First-principles data

1. YSc2In3 in P4/mmm: TM (remark: doubtful: it includes the strain energy of another functional's geometry) formation energy -0.5 eV per atom
2. In5P4Sb in I-4: r2SCAN meta-GGA a 9.530 Å, lattice constant c 6.036 Å, mass density 4.967 g/cm^3, average nearest-neighbor distance 2.585 Å
3. Si3CO8 in C2: GGA-PBEsol G_VRH 24.69 GPa, modulus of elasticity (Hill average) 64.93 GPa, Poisson's ratio (Hill) 0.315, longitudinal sound velocity v_l (polycrystalline) 6.434 km s⁻¹, transverse sound velocity v_t of the polycrystalline aggregate 3.346 km s⁻¹
4. orthorhombic AlCd4 in Immm, No. 71: optPBE-vdW (remark: doubtful) near-Fermi-level density of states (DOS, window half-width ≈ 0.2 eV) 0.345 states/eV per atom
5. La5YCl6 in Cm: rVV10 near-Fermi-level density of states (DOS, window half-width ≈ 0.4 eV) 0.939 states/eV per atom, G_VRH 9.60 GPa, modulus of elasticity (Hill average) 25.35 GPa, frequency of the highest optical mode at Γ in the computed cell 241.1 cm^-1, YCl–LaCl mixing energy (R-3m endmembers as reference) -13.74 meV/atom, Poisson's ratio (Hill) 0.320
6. YLaAl2O6 in R-3: r2SCAN meta-GGA average electron effective mass 0.58 m0
7. tetragonal ZrSc2MgN4 in I-42m, No. 121: HSE06 hybrid DFT (remark: without LO-TO splitting) top zone-centre optical mode 708 cm^-1
8. Mg2TiSnO6 in R3: r²SCAN+D3(BJ) direction-averaged optical dielectric constant 4.035, orientationally averaged refractive index in the long-wavelength limit 2.009, Δn (n_e − n_o) -0.185
9. NaInP2Se3S3 in P1: r²SCAN+D3(BJ) lowest zone-center optical phonon frequency (negative if imaginary) 40.81 cm^-1
10. alpha-NaFeO2-type HfSrN2 in R-3m, No. 166, +2% equibiaxial strain in (0001), other strain components zero: CHGNet 0.3.0 (machine-learned potential) E_strained − E_unstrained 12.10 meV/atom, average in-plane normal stress (+ tensile, − compressive) 6.306 GPa
11. LaSe2 in Immm, +2.25% biaxial strain in the (010) plane: GGA-PBEsol (remark: without LO-TO splitting) top zone-centre optical mode 276 cm^-1
12. monoclinic Bi2Sb2SSeTe4 in Cm, No. 8: r²SCAN+D3(BJ) mean atomic volume 31 Å³/atom
13. NbPdGe in P63/mmc: HSE06 hybrid DFT elastic tensor component C33 282.0 GPa, elastic tensor component C44 57.43 GPa, Poisson's ratio (Hill) 0.347, longitudinal sound velocity v_l (polycrystalline) 5.426 km s⁻¹, transverse sound velocity v_t of the polycrystalline aggregate 2.623 km s⁻¹, Debye temperature Θ_D from the average sound velocity 350.6 K
14. orthorhombic AlGaInN3 in Pmm2, No. 25: TASK theoretical electronic band gap 2.2 eV
15. rhombohedral NiSnO3 (nickel(II) stannate) in R3c, No. 161: GGA-PBEsol (remark: not the ground state) mean atomic volume 11 Å³/atom
16. tetragonal AuAg2 in I4/mmm, No. 139, +1% equibiaxial strain in (001): HSEsol+SOC near-Fermi-level density of states (DOS, window half-width ≈ 0.2 eV) 0.195 states/eV per atom, Fermi-surface average of v_F 14.19 10⁵ m/s, E_strained − E_unstrained 1.427 meV/atom, average in-plane normal stress (+ tensile, − compressive) 1.000 GPa
17. rhombohedral Ga7NAs6 in R3m, No. 160: PBE0 theoretical electronic band gap 0.2 eV
18. trigonal BeCd2S2Te in P3m1, No. 156: PET-OMAD-S (machine-learned potential) mean atomic volume 24 Å³/atom
19. wurtzite BeO in P63mc, +1% biaxial strain in the (10-10) plane: r2SCAN meta-GGA mean atomic volume 7 Å³/atom [measured: unstrained BeO (P63mc): volume = 6.90 Å³/atom (diffraction)]
20. hexagonal MoSiB4 in P6/mmm, No. 191, keeping the MoAlB4 lattice: WC near-Fermi-level density of states (DOS, window half-width ≈ 0.2 eV) 0.497 states/eV per atom
21. tetragonal Ga3Ni2Co in P4/mmm, No. 123, under 6 GPa: HSE06 hybrid DFT (remark: without LO-TO splitting) top zone-centre optical mode 252 cm^-1
22. FeCo2In2Ga2 in Fmmm: HISS (remark: doubtful) mean atomic volume 17 Å³/atom
23. Cs2GeCl5I in I4mm: r2SCAN meta-GGA mean atomic volume 33 Å³/atom
24. K2TlVSe4 in I-42m: GGA-PBEsol theoretical electronic band gap 1.2 eV
25. trigonal Al2AuNi in P3m1, No. 156: OFR2 formation energy -0.1 eV per atom
26. tetragonal AgPdYGe2 in I-4m2, No. 119: MACE-MPA-0 (machine-learned potential) (remark: without LO-TO splitting) top zone-centre optical mode 246 cm^-1
27. IrNiSn4 in P4/mmm: OFR2 mean atomic volume 20 Å³/atom
28. triclinic GaInSTe in P1, No. 1: DFT-LDA mean atomic volume 26 Å³/atom
29. tetragonal Li2NaBrI2 in I4/mmm, No. 139, under 1 GPa: HSE06 hybrid DFT theoretical min. direct gap 5.244 eV
30. tetragonal CuCd4 in I4/mmm, No. 139, keeping the Au4Cu lattice: DFT-LDA theoretical electronic band gap 0.0 eV
31. Ge3Si5C8 in P3m1: GGA-PBEsol (remark: doubtful) lattice thermal conductivity κ_L along c at 300 K 95.20 W/m·K
32. trigonal Nb3K2CsO9 in P3m1, No. 156: LAK average electron effective mass 1.30 m0